First-principles data

Formula & Space group & Case & observed & Theory & Remark & Result \\
\hline
BiInO2 & P63/mmc & (21-30) surface & - & DFT-r2SCAN & - & surface energy 0.8 J/m² \\
hexagonal Er$_3$NiCu$_2$Al$_3$ & P$\bar{6}$2m & - & - & DFT-r2SCAN & - & shear modulus 45 GPa; Young's modulus 116 GPa \\
tetragonal Sr$_{24}$HfTi$_7$O$_{40}$ & I$\bar{4}$m2 & - & - & r²SCANh & - & net moment 0.0 μB per atom \\
NdRh₃B₂ & P6/mmm & - & - & r²SCAN+rVV10 & - & bulk modulus 222 GPa \\
rhombohedral Mg$_{17}$Zn$_9$RuO$_{27}$ & R3m & - & - & DFT-r2SCAN & - & energy of formation -2.4 eV per atom \\
trigonal ScHf$_3$N$_2$ & P$\bar{3}$m1 & - & - & DFT-r2SCAN & - & volume 16 Å³ per atom \\
orthorhombic K$_2$Mg$_3$SiP$_4$ & Ibam & - & - & DFT-HSE06 & - & computed least direct gap 2.38 eV; density 2.05 g/cm³; energy above competing phases 9 meV/atom \\
tetragonal TiNb$_7$(001) surface & I4/mmm & - & - & DFT-PBEsol & - & surface energy 2.4 J/m² \\
cubic RaF$_2$ & Fm$\bar{3}$m & - & volume = 21.52 Å³/atom (diffraction) & DFT-r2SCAN & - & volume 22 Å³ per atom \\
orthorhombic PtGeS & Pca2$_1$ & - & - & DFT-HSE06 & - & computed band gap 1.4 eV \\
orthorhombic MgSeO$_4$(112) surface & Cmcm & - & - & band alignment (HSE06, as a correction to r²SCAN+rVV10) & about 0.3 eV more on a face of like energy & limiting barrier from CdTe by HSE06 -0.44 eV; barrier for electrons from CdTe by HSE06 at the most stable face -0.44 eV \\
monoclinic Cd$_3$TeS$_2$(22$\bar{1}$) surface & Cc & - & - & r²SCAN+rVV10 & - & surface energy 0.6 J/m² \\
tetragonal Sc$_2$TcSi$_2$(221) surface & P4/mbm & - & - & DFT-r2SCAN & - & surface energy 2.0 J/m² \\
tetragonal Ca$_2$YW$_2$O$_8$(AsO$_4$) & I4$_1$/a & - & - & derived from a search for surface states (r²SCAN) & - & share of the crystal's semilocal gap that the face keeps 100 % \\
hexagonal Ti$_2$Cr$_3$Si(11$\bar{2}$1) surface & P6$_3$/mmc & nonmagnetic calculation & - & DFT-r2SCAN & - & surface energy 2.8 J/m² \\
monoclinic K$_2$WO$_4$ & C2/m & - & density = 4.208 g/cm³ (monoclinic) & DFT-r2SCAN & - & density 4.24 g/cm³; energy above competing phases -105 meV/atom; cohesive energy 5.38 eV/atom \\
pyrite-type PdSb$_2$ & - & - & volume = 22.45 Å³/atom (diffraction) & r²SCAN+rVV10 & - & volume 23 Å³ per atom \\
trigonal Ir$_3$Si$_2$ & P$\bar{3}$m1 & - & Ir3Si2 (hexagonal, P63/mmc): density = 15.22 g/cm³ & DFT-r2SCAN & - & density 14.88 g/cm³; energy above competing phases -65 meV/atom; states at Fermi level 0.20 per eV per atom \\
Mg3Pt & P63cm & - & Mg3Pt (P63/mmc): volume = 18.87 Å³/atom (diffraction) & DFT-r2SCAN & - & volume 19 Å³ per atom \\
Ti3Fe2Si3 & P63/mcm & - & - & DFT-r2SCAN & - & volume 13 Å³ per atom \\
orthorhombic Ta$_3$W(010) surface & Immm & - & - & DFT-r2SCAN & - & surface energy 2.8 J/m² \\
KBaVO4 & Pnma & - & - & DFT-r2SCAN & - & electronic permittivity by r2SCAN 3.23 \\
orthorhombic YPdSn & Pnma & - & - & r²SCAN+rVV10 & - & density 7.98 g/cm³; energy above competing phases -54 meV/atom; cohesive energy 5.10 eV/atom; states at Fermi level 0.42 per eV per atom \\
hexagonal CrRhAs & P$\bar{6}$2m & - & - & DFT-r2SCAN & - & shear modulus 67 GPa; Young's modulus 177 GPa \\